DFT results

Calculations on RbCdBr3 (P63mc) with PBE0 yield a computed minimum direct band gap of 4.490 eV.
With PBEsol, we obtain for t-HfO2 a computed minimum direct band gap of 4.696 eV. In experiments on HfO2 (phase not stated), the smallest direct gap is 5.9 eV.
With HSE06, we obtain for La2ZnTiO6 (Fm-3m) a computed minimum direct band gap of 4.595 eV. Experiment gives La2ZnTiO6 (P21/c) a band gap of 3.9 eV (powder, diffuse reflectance).
With PBE0, we obtain for NaI (Fm-3m) (+0.5% biaxial strain in the (111) plane) a computed minimum direct band gap of 5.404 eV. When unstrained NaI (Fm-3m) is measured, the band gap is 5.9 eV (300 K, Tl-activated scintillator).
With r2SCAN+rVV10, we obtain for Al3B4N7 (Cm) (at 4 GPa) a computed minimum direct band gap of 3.631 eV.
Calculations on ordered Ti0.5Zr0.5S2 (P-3m1) with PBE+D3(BJ) (remark: doubtful: the gap is so narrow that the bands may be crossed or inverted) yield a computed minimum direct band gap of 0.274 eV.
With GW (G₀W₀@PBEsol), we obtain for Pt3HgO6 (Cmmm) a computed minimum direct band gap of 0.867 eV.
With HSE06@PBE, we obtain for a free-standing 2D crystal of GeSe a computed minimum direct band gap of 1.254 eV.
With PBE, we obtain for CdHg5Se6 (C2) a computed minimum direct band gap of 0.857 eV.
Calculations on ideal β-cristobalite GeO2 (Fd-3m) with HSE06 yield a computed minimum direct band gap of 5.186 eV. Measurements on GeO2 (rutile, P42/mnm) find a band gap of 4.68 eV.
With r2SCANh, we obtain for NbAsO5 (Cc) a computed minimum direct band gap of 3.257 eV.
Calculations on WMoSe2Te2 (P3m1) with RPBE yield a computed minimum direct band gap of 0.418 eV.
With HSEsol, we obtain for MgSiN2 (P3m1) a computed minimum direct band gap of 2.687 eV. In experiments on MgSiN2 (Pna21), the smallest direct gap is 6.35 eV (film, optical transmittance).
With GW (G₀W₀@PBEsol), we obtain for NaAlTe2 (I4/mcm) (uniaxially strained by +3% along [100]) a computed minimum direct band gap of 2.187 eV.
Calculations on ordered Ge0.75Si0.25 (P-6m2) with HSE06 yield a computed minimum direct band gap of 0.739 eV.
Calculations on HfSiC2 (R3m) (+3.38% shear deformation between [11-20] and [1-100]) with HSE06@PBE yield a computed minimum direct band gap of 2.101 eV.
With r2SCAN, we obtain for SiGe5N8 (Cc) a computed minimum direct band gap of 3.369 eV.
With PBE, we obtain for ordered AlP0.5As0.5 (P-4m2) (with the lattice vectors of Ga2PAs) a computed minimum direct band gap of 1.496 eV.
Calculations on 4H-ZnS with HSE06 yield a computed minimum direct band gap of 3.280 eV. When ZnS (P63mc) is measured, the band gap is 3.85 eV (4H).
Calculations on ordered InP0.2As0.8 (Cm) (ε_biax = -3% in the (001) plane) with LAK yield a computed minimum direct band gap of 0.780 eV.
Calculations on YSc2AlN4 (P2/m) with r2SCANh yield a computed minimum direct band gap of 1.259 eV.
Calculations on ordered Hf0.25Zr0.25Ti0.5O2 (Cmm2) (+1% uniaxial deformation along [100], cell otherwise fixed) with AM05 yield a computed minimum direct band gap of 2.349 eV.
Calculations on ZnTe (P6422) (+1.5% biaxial strain in the (0001) plane) with HSE06@PBE yield a computed minimum direct band gap of 0.981 eV. In experiments on unstrained ZnTe (F-43m), the band gap is 2.39 eV (2 K).
With SCAN, we obtain for YSc2N3 (P4/mmm) (ε_biax = +1.5% in the (100) plane) a computed minimum direct band gap of 0.270 eV.